Crystal & Symmetry & Case & Theory & Average volume per atom [Å³/atom] & expt. \\
\hline
CuGa2O4 & I4_1/amd, No. 141 & - & r²SCAN+U & 10.2 & - \\
SiS & Cmc2_1, No. 36 & - & rev-vdW-DF2 & 22.1 & - \\
Zr9TiIn2 & Pmmm, No. 47 & - & DFT-r2SCAN & 22.5 & - \\
Zn5Se4S & P3m1, No. 156 & - & r²SCAN+rVV10 & 21.8 & - \\
Zr3Ni4Ge2As2 & Immm, No. 71 & spin-paired calculation & DFT-r2SCAN & 15.0 & - \\
CoAl6Ge2 & P-62m, No. 189 & - & r²SCAN+rVV10 & 15.7 & - \\
Cu2AlSe3 & Cc, No. 9 & - & DFT-r2SCAN & 21.2 & - \\
RbBS2 & R-3c & - & DFT-r2SCAN & 27.6 & volume 26.48 Å³/atom (diffraction) \\
Nb2CuAl3 & R-3m & - & r²SCAN+rVV10 & 15.0 & - \\
Ta3AlC & Cmcm, No. 63 & - & DFT-PBEsol & 14.6 & - \\
Y2PdGa & P2_1/m, No. 11 & - & DFT-r2SCAN & 23.1 & - \\
Mo2S3 & P21/m & - & DFT-r2SCAN & 16.7 & volume 16.48 Å³/atom (diffraction) \\
HgCd4Se5 & R3m, No. 160 & - & r²SCAN+rVV10 & 28.5 & - \\
LaPdSn & P-62m, No. 189 & - & DFT-r2SCAN & 24.1 & - \\
Zn2GeSiP4 & I-4, No. 82 & - & r²SCAN+rVV10 & 19.2 & - \\
Sn2O3 & P2_1/c, No. 14 & - & DFT-HSE06 & 15.3 & - \\